crystal, space group, case, experiment, method, calculated energy band gap [eV]
Mg2Cd3Te5(1 0 0) surface, I-4m2, thickness t = 6.9 Å, "Cd0.6Mg0.4Te (alloy, F-43m): band gap 2.35 eV (film, 5 K)", PBEsol, 1.70